Q: What does MACE-MPA-0+D3(BJ) (machine-learned potential) give for GaSiO3 in P-31m, trigonal?
A: The incompressibility is 145 GPa.

Q: What does PBE0 give for Ca4SnGeTe6 in C2/m?
A: The incompressibility is 42 GPa.

Q: What does PET-OMAD-S (machine-learned potential) give for Rh4Cu in R-3m, rhombohedral?
A: The incompressibility is 257 GPa.

Task: estimate the PET-OMAD-S (machine-learned potential) result for ScTi2NbC4 in Imma.
Answer: incompressibility 234 GPa

Q: What does PET-OMat-S (machine-learned potential) give for V2ZnN in R-3m, rhombohedral?
A: The incompressibility is 140 GPa.

Q: What does PET-OMat-S (machine-learned potential) give for Ti5RhPd4 in P4/mmm?
A: The incompressibility is 151 GPa.

Q: What does SevenNet-0 (machine-learned potential) give for FePt5 in P-62m, hexagonal?
A: The incompressibility is 249 GPa.

Task: estimate the PET-OMat-S (machine-learned potential) result for Hf2Fe2IrRhAlIn in I2_12_12_1, orthorhombic.
Answer: incompressibility 175 GPa

Q: What does PET-OMAD-S (machine-learned potential) give for AlPtPd2 in C2/m, monoclinic?
A: The incompressibility is 191 GPa.

Task: estimate the DFT-PBEsol result for RbKC2 in Pnma, orthorhombic.
Answer: incompressibility 21 GPa

Task: estimate the rigid-ion Morse (force field) result for magnesium orthogermanate (Mg2GeO4) in P-3m1, trigonal.
Answer: incompressibility 108 GPa
In the lab, Mg2GeO4 (Pnma) shows a bulk modulus of 124.6 GPa (powder, synchrotron XRD in a diamond-anvil cell).

Task: estimate the EAM (force field) result for Ag4Ni5 in C2/m, monoclinic.
Answer: incompressibility 109 GPa

Q: What does PET-OMat-S (machine-learned potential) give for Ba4MgAgSn4 in Cm, monoclinic?
A: The incompressibility is 30 GPa.

Task: estimate the SevenNet-l3i5 (machine-learned potential) result for CsKSiF6 in F-43m, cubic.
Answer: incompressibility 15 GPa

Task: estimate the revPBE0 result for Cs2MgBr2Cl2 in I4/mmm, tetragonal.
Answer: incompressibility 13 GPa

Task: estimate the DFT-PBEsol result for Nb3W4Mo in P4mm.
Answer: incompressibility 258 GPa

Task: estimate the DFT-PBEsol result for CdHg2Zn2S5 in R3m.
Answer: incompressibility 65 GPa

Q: What does DFT-PBEsol give for Ti6CoSe2 in P-62m, hexagonal?
A: The incompressibility is 150 GPa.

Q: What does DFT-r2SCAN give for zinc metavanadate (ZnV2O6) in Amm2, orthorhombic?
A: The incompressibility is 75 GPa.
Experiment gives ZnV2O6 (monoclinic ambient phase, C2/m) a bulk modulus of 129 GPa (300 K, high-pressure synchrotron powder XRD).

Q: What does DFT-r2SCAN give for magnesium orthosilicate (Mg2SiO4) in P-3m1, trigonal?
A: The incompressibility is 125 GPa.
Experiment gives Mg2SiO4 (forsterite) a bulk modulus of 129 GPa (298 K, adiabatic, polycrystalline average).

Q: What does PET-OMAD-S (machine-learned potential) give for YAgSnTe3 in P2_1/m, monoclinic?
A: The incompressibility is 41 GPa.

Q: What does MACE-MPA-0+D3(BJ) (machine-learned potential) give for Hf4SeSTe6 in P3m1, trigonal?
A: The incompressibility is 28 GPa.

Task: estimate the DFT-HSE06 result for YRu2GeC in Cmcm, orthorhombic.
Answer: incompressibility 184 GPa

Q: What does DFT-PBEsol give for BaNi3P2 in C2/m?
A: The incompressibility is 93 GPa.

Q: What does DFT (LDA) give for Ag2CdSnS2Se2 in Fmm2, orthorhombic?
A: The incompressibility is 62 GPa.

Task: estimate the DFT-PBEsol result for Ti3RhPt2 in P4/mmm, tetragonal.
Answer: incompressibility 215 GPa

Q: What does PET-MAD-S 1.6 (machine-learned potential) give for Zn3CdGe2Pb2As8 in C2, monoclinic?
A: The incompressibility is 59 GPa.

Task: estimate the DFT (LDA) result for Ti2N2O in Cmc2_1, orthorhombic.
Answer: incompressibility 92 GPa

Q: What does MACE-MPA-0 (machine-learned potential) give for Au2CdO4 in I4_1/a, tetragonal?
A: The incompressibility is 102 GPa.

Q: What does EAM (force field) give for Fe2PtAu in P4/mmm, tetragonal?
A: The incompressibility is 183 GPa.

Task: estimate the DFT (LDA) result for Fe12Co3Ni in Pm-3m.
Answer: incompressibility 228 GPa

Task: estimate the DFT-r2SCAN result for Ba3RaTe4 in Pm-3m.
Answer: incompressibility 30 GPa